Calculated properties

compound  symmetry  functional  remark  calculated bandgap energy [eV]  measured
hexagonal LiSnN  No. 186  HSE06  -  1.37  -
monoclinic PbFe2Te4  No. 12  r2SCAN+rVV10  -  0.36  PbFe2Te4 (phase not stated): band gap = 0.55 eV
K2ThI6  P-31m  HSE06  -  4.26  -
orthorhombic K2PdBr3F  No. 38  DD-r2SCANH with spin-orbit coupling  -  3.65  -
K4BaS3  R-3m  HSE06  -  3.44  -
triclinic NaBeBO3  No. 2  r2SCAN  -  5.43  -
Mn3CAs  I4/mcm  r2SCAN  -  0.00  -
orthorhombic perovskite SrHfO3  No. 62  HSE06  -  5.84  SrHfO3 (Pnma): band gap = 6.1 eV (film, spectroscopic ellipsometry)
tetragonal ScNi4B2  No. 141  r2SCAN  -  0.00  -
tetragonal Lu2O2(SO4)  No. 121  r2SCAN+rVV10  -  5.69  -
orthorhombic LuYO2Cl2  No. 59  HSE06  -  6.18  -
rhombohedral SnP7  No. 148  an optimally tuned hybrid with spin-orbit coupling  -  2.43  -
V2WO8  C2  HSE06  -  2.21  -
hexagonal BaPb2Cl6  No. 174  G0W0 with spin-orbit coupling  -  4.93  -
orthorhombic V2CoH6  No. 71  r2SCAN  -  0.00  -
rhombohedral Rb2SmScTe4  No. 166  HSE06  4f levels left out  1.65  -